First-principles data

We ran r2SCAN+U on monoclinic CrLiO<sub>4</sub>Pd (P2/m, no. 10) and found that its maximum on-site magnetic moment is 2.44 μB, its net magnetization is 0.00 T and its energy by which FM order is favored over the best competing order is -17 meV per magnetic atom.
We ran r2SCAN+U on monoclinic OV (C2/m, no. 12) and found that its maximum on-site magnetic moment is 1.82 μB, its net magnetization is 0.00 T, its absolute spin polarisation at the Fermi level is 0.00 % and its energy by which FM order is favored over the best competing order is -287 meV per magnetic atom.
When tetragonal Li<sub>3</sub>Mn<sub>3</sub>Sn<sub>2</sub> (P4mm, no. 99) is calculated with DFT-r2SCAN (remark: the magnetic order is undecided), the maximum on-site magnetic moment is 4.12 μB, the net magnetization is 0.31 T, the absolute spin polarisation at the Fermi level is 46 % and the energy by which FM order is favored over the best competing order is -128 meV per magnetic atom.
When NaCa3Mn4Sn4 (P4mm) is calculated with DFT-r2SCAN, the maximum on-site magnetic moment is 4.13 μB, the net magnetization is 0.00 T, the absolute spin polarisation at the Fermi level is 0.00 % and the energy by which FM order is favored over the best competing order is -136 meV per magnetic atom.
We ran DFT-r2SCAN on triclinic Ni<sub>2</sub>Pd<sub>3</sub> (P-1, no. 2) and found that its maximum on-site magnetic moment is 1.07 μB, its net magnetization is 0.49 T, its absolute spin polarisation at the Fermi level is 66 % and its energy by which FM order is favored over the best competing order is 51 meV per magnetic atom.
When Ac2MnO4 (P42/ncm) is calculated with DFT-r2SCAN, the maximum on-site magnetic moment is 3.95 μB, the net magnetization is 0.00 T and the energy by which FM order is favored over the best competing order is -73 meV per magnetic atom.
When Li3Mn4CoNi4Si4 (P-43m) is calculated with DFT-r2SCAN, the maximum on-site magnetic moment is 3.61 μB, the net magnetization is 1.13 T, the absolute spin polarisation at the Fermi level is 100 % and the energy by which FM order is favored over the best competing order is 61 meV per magnetic atom.
We ran r2SCAN+rVV10 on BaPdF4 (Cmc21) and found that its maximum on-site magnetic moment is 1.30 μB, its net magnetization is 0.00 T and its energy by which FM order is favored over the best competing order is -158 meV per magnetic atom.
When MgNiP2O7 (Cc) is calculated with r2SCAN+U (remark: the magnetic order is undecided), the maximum on-site magnetic moment is 1.72 μB, the net magnetization is 0.20 T and the energy by which FM order is favored over the best competing order is -1 meV per magnetic atom.
We ran DFT-HSE06 on orthorhombic F<sub>2</sub>V (Pbcn, no. 60) and found that its maximum on-site magnetic moment is 2.29 μB, its net magnetization is 0.00 T and its energy by which FM order is favored over the best competing order is -21 meV per magnetic atom.
We ran r2SCAN+U+rVV10 on rhombohedral F<sub>6</sub>MgMo (R-3, no. 148) (remark: the magnetic order is undecided) and found that its maximum on-site magnetic moment is 1.13 μB, its net magnetization is 0.23 T and its energy by which FM order is favored over the best competing order is 0.0 meV per magnetic atom.
We ran HSEsol on TlMnBr3 (Pnma) and found that its maximum on-site magnetic moment is 4.51 μB, its net magnetization is 0.00 T and its energy by which FM order is favored over the best competing order is -37 meV per magnetic atom.
We ran DFT-HSE06 on monoclinic Mn<sub>3</sub>NbO<sub>8</sub> (P2, no. 3) (remark: the magnetic order is undecided) and found that its maximum on-site magnetic moment is 3.27 μB, its net magnetization is 0.20 T and its energy by which FM order is favored over the best competing order is -4 meV per magnetic atom.
When MnOs3 (P63/mmc) is calculated with DFT-r2SCAN, the maximum on-site magnetic moment is 2.61 μB, the net magnetization is 0.24 T, the absolute spin polarisation at the Fermi level is 41 % and the energy by which FM order is favored over the best competing order is 28 meV per magnetic atom.
We ran r2SCAN+U on Ni9O10 (P-1) and found that its maximum on-site magnetic moment is 1.66 μB, its net magnetization is 0.00 T and its energy by which FM order is favored over the best competing order is -69 meV per magnetic atom.
When monoclinic Gd<sub>2</sub>MoO<sub>6</sub> (C2/c, no. 15) is calculated with DFT-r2SCAN (remark: the magnetic order is undecided), the maximum on-site magnetic moment is 6.85 μB, the net magnetization is 0.00 T and the energy by which FM order is favored over the best competing order is -2 meV per magnetic atom.
When orthorhombic GaLa<sub>2</sub>Li<sub>2</sub>Pr<sub>4</sub> (Amm2, no. 38) is calculated with DFT-r2SCAN (remark: 4f moments left out; the magnetic order is undecided), the maximum on-site magnetic moment is 0.23 μB, the net magnetization is 0.00 T, the absolute spin polarisation at the Fermi level is 0.00 % and the energy by which FM order is favored over the best competing order is -3 meV per magnetic atom.
When rhombohedral CuO<sub>2</sub>Yb (R-3m, no. 166) is calculated with r2SCAN+U (remark: the magnetic order is undecided), the maximum on-site magnetic moment is 0.89 μB, the net magnetization is 0.20 T and the energy by which FM order is favored over the best competing order is -0.3 meV per magnetic atom.
When Fe8Co3Ni (P4/mmm) is calculated with DFT-r2SCAN, the maximum on-site magnetic moment is 3.03 μB, the net magnetization is 2.42 T, the absolute spin polarisation at the Fermi level is 5 % and the energy by which FM order is favored over the best competing order is 211 meV per magnetic atom.
We ran DFT-r2SCAN on orthorhombic CaIn<sub>2</sub>NaS<sub>4</sub> (Imma, no. 74) and found that its maximum on-site magnetic moment is 0.23 μB, its net magnetization is 0.00 T, its absolute spin polarisation at the Fermi level is 0.00 % and its energy by which FM order is favored over the best competing order is -10 meV per magnetic atom.
We ran DFT-HSE06 on monoclinic MnO<sub>4</sub>W (P2/c, no. 13) and found that its maximum on-site magnetic moment is 4.20 μB, its net magnetization is 0.00 T and its energy by which FM order is favored over the best competing order is -9 meV per magnetic atom. In experiments on MnO4W (P2/c), the ordered moment is 4.6 μB (for Mn, at a low temperature, by neutron powder diffraction, on a polycrystal).
When rhombohedral Hf<sub>6</sub>N<sub>7</sub>V (R-3, no. 148) is calculated with DFT-r2SCAN, the maximum on-site magnetic moment is 1.83 μB, the net magnetization is 0.00 T, the absolute spin polarisation at the Fermi level is 0.00 % and the energy by which FM order is favored over the best competing order is -78 meV per magnetic atom.
We ran r2SCAN+U on monoclinic Fe<sub>2</sub>MnO<sub>5</sub> (Cc, no. 9) and found that its maximum on-site magnetic moment is 3.95 μB, its net magnetization is 0.00 T and its energy by which FM order is favored over the best competing order is -134 meV per magnetic atom.
We ran DFT-r2SCAN on ZrV(BO3)2 (R-3) and found that its maximum on-site magnetic moment is 2.28 μB, its net magnetization is 0.00 T and its energy by which FM order is favored over the best competing order is -5 meV per magnetic atom.
We ran DFT-r2SCAN on orthorhombic FeNi<sub>2</sub>Pt (Cmcm, no. 63) and found that its maximum on-site magnetic moment is 3.31 μB, its net magnetization is 1.25 T, its absolute spin polarisation at the Fermi level is 54 % and its energy by which FM order is favored over the best competing order is 78 meV per magnetic atom.
When TiTa2 (P-3m1) is calculated with r2SCAN+D4, the maximum on-site magnetic moment is 0.44 μB, the net magnetization is 0.00 T, the absolute spin polarisation at the Fermi level is 0.00 % and the energy by which FM order is favored over the best competing order is -9 meV per magnetic atom.
We ran DFT-r2SCAN on TiZn4 (R-3m) and found that its maximum on-site magnetic moment is 0.66 μB, its net magnetization is 0.00 T, its absolute spin polarisation at the Fermi level is 0.00 % and its energy by which FM order is favored over the best competing order is -12 meV per magnetic atom.
We ran DFT-r2SCAN on AlTi3V2N3 (P4/mmm) and found that its maximum on-site magnetic moment is 1.43 μB, its net magnetization is 0.00 T, its absolute spin polarisation at the Fermi level is 0.00 % and its energy by which FM order is favored over the best competing order is -263 meV per magnetic atom.
When tetragonal AsMn<sub>3</sub>N (P-4m2, no. 115) is calculated with DFT-r2SCAN, the maximum on-site magnetic moment is 3.73 μB, the net magnetization is 0.00 T, the absolute spin polarisation at the Fermi level is 0.00 % and the energy by which FM order is favored over the best competing order is -367 meV per magnetic atom.
When cubic Co<sub>3</sub>Fe<sub>5</sub> (Im-3m, no. 229) is calculated with DFT-r2SCAN, the maximum on-site magnetic moment is 2.96 μB, the net magnetization is 2.43 T, the absolute spin polarisation at the Fermi level is 9 % and the energy by which FM order is favored over the best competing order is 219 meV per magnetic atom.
When cubic F<sub>6</sub>In<sub>3</sub>Mo (Fm-3m, no. 225) is calculated with r2SCAN+U, the maximum on-site magnetic moment is 1.74 μB, the net magnetization is 0.00 T and the energy by which FM order is favored over the best competing order is -1 meV per magnetic atom.
We ran r2SCAN+U on monoclinic Cs<sub>3</sub>MnO<sub>3</sub> (P2<sub>1</sub>/c, no. 14) and found that its maximum on-site magnetic moment is 3.14 μB, its net magnetization is 0.00 T and its energy by which FM order is favored over the best competing order is -29 meV per magnetic atom.